[SevenNet-0 (machine-learned potential)] WZnSi2 (tungsten zinc silicide) [I-4m2, tetragonal]: mean atomic volume = 13.7 A^3/atom
[HSE06] MgCdZn4Se6 (magnesium cadmium zinc selenide) [Cm, monoclinic]: mean atomic volume = 24.6 A^3/atom
[PBEsol+U] V2MoO6 [P-31m]: mean atomic volume = 10.1 A^3/atom
[PBEsol] intermetallic Mg2NiCu3 [R-3m, rhombohedral]: mean atomic volume = 13.6 A^3/atom
[r2SCAN+SOC] Y4SnSbS2 [P2/m, monoclinic]: mean atomic volume = 25.6 A^3/atom
[MACE-MPA-0 (machine-learned potential)] Na2ZnSnSe4 (sodium zinc tin selenide) [Fmm2, orthorhombic]: mean atomic volume = 25.1 A^3/atom
[rev-vdW-DF2] AlSCl [R3m]: mean atomic volume = 23.1 A^3/atom
[HISS] NbNiSi3 (niobium nickel silicide) [Cmmm, orthorhombic], ε_[001] = +0.8%, uniaxial: mean atomic volume = 13.9 A^3/atom
[rVV10] intermetallic La4PdCuZn2 [P-6m2, hexagonal]: mean atomic volume = 27.5 A^3/atom
[MACE-MPA-0 (machine-learned potential)] SrRuO3 (SRO) [P63mc, hexagonal]: mean atomic volume = 14.1 A^3/atom [experiment: SrRuO3 (Pnma): volume = 12.08 Å³/atom (diffraction)]
[SevenNet-l3i5 (machine-learned potential)] intermetallic FePt6Ni [P4/mmm, tetragonal], under biaxial strain of +1% in the (001) plane: mean atomic volume = 14.7 A^3/atom
[PBEsol] intermetallic RhSn2 [Cmce, orthorhombic], under biaxial strain of +1% in the (010) plane: mean atomic volume = 20.4 A^3/atom [experiment: unstrained RhSn2 (I4/mcm): volume = 19.37 Å³/atom (diffraction)]
[HSE06] Mn2CSb [P63/mmc, hexagonal] (remark: doubtful): mean atomic volume = 15.8 A^3/atom
[LAK] NaSrHfNbO6 [F-43m, cubic], under biaxial strain of +3% in the (001) plane: mean atomic volume = 14.2 A^3/atom
[HSE06] NiAs-type NbS [P63/mmc], at 2.5 GPa: mean atomic volume = 15.1 A^3/atom [experiment: NbS (P63/mmc) at ambient pressure: volume = 15.42 Å³/atom (diffraction)]
[HSE06] ZnBiP [P3m1]: mean atomic volume = 21.4 A^3/atom
[HSE06] intermetallic TiWMoCo [Imm2, orthorhombic], ε_[010] = +1%, uniaxial: mean atomic volume = 14.9 A^3/atom
[mBEEF] HfCr2N [Cmmm]: mean atomic volume = 12.0 A^3/atom
[EAM (force field)] intermetallic Fe2PtCu8 [C2/m, monoclinic]: mean atomic volume = 11.8 A^3/atom
[LAK] CaIrO3-type magnesium metagermanate, under biaxial strain of -0.5% in the (001) plane: mean atomic volume = 9.2 A^3/atom [experiment: unstrained MgGeO3 (C2/c): volume = 10.88 Å³/atom (293 K, diffraction)]
[MACE-MPA-0 (machine-learned potential)] intermetallic Fe3Pt2Pd3 [P-4m2, tetragonal], under biaxial strain of +3% in the (001) plane: mean atomic volume = 14.7 A^3/atom
[PET-OMat-S (machine-learned potential)] Hf2RuAl3 [P63/mmc], +2.4% uniaxial strain along [11-20]: mean atomic volume = 17.0 A^3/atom
[r2SCAN+SOC] intermetallic Zr4Ti2TaBi [Amm2, orthorhombic]: mean atomic volume = 21.1 A^3/atom
[r²SCAN] Co2Pt3Pd2 [C2/m], no spin: mean atomic volume = 13.8 A^3/atom
[Vashishta (force field)] 4H-SiC [P63mc]: mean atomic volume = 10.3 A^3/atom [experiment: SiC (R3m): volume = 10.34 Å³/atom (diffraction)]
[BEEF-vdW] intermetallic Ta6MoW4Cu [Imm2, orthorhombic]: mean atomic volume = 16.9 A^3/atom
[r²SCAN] intermetallic NbCo2Ag [Fm-3m, cubic]: mean atomic volume = 13.4 A^3/atom
[HSE06] CdGa2O4 [P-42m]: mean atomic volume = 14.2 A^3/atom
[PBEsol] intermetallic TiAu4 [I4/m, tetragonal], ε_[100] = +0.5%, uniaxial: mean atomic volume = 16.5 A^3/atom
[vdW-DF2] AgSnSb [P3m1], -0.5% biaxial strain in the (0001) plane: mean atomic volume = 30.1 A^3/atom
[r²SCAN] Pd3S (palladium sulfide) [Cmcm, orthorhombic]: mean atomic volume = 15.8 A^3/atom
[r²SCAN] Ga2AlB2N5 [R3m, rhombohedral]: mean atomic volume = 9.0 A^3/atom